| formula | system | theory | calculated direct band gap [eV] | observed |
|---|---|---|---|---|
| CsNiCl3-type cesium cadmium tribromide | +5.4% shear deformation between [11-20] and [1-100] | GLLB-SC | 4.857 | unstrained CsCdBr3 (P63/mmc): optical gap = 4.1 eV (experimental value quoted from earlier work) |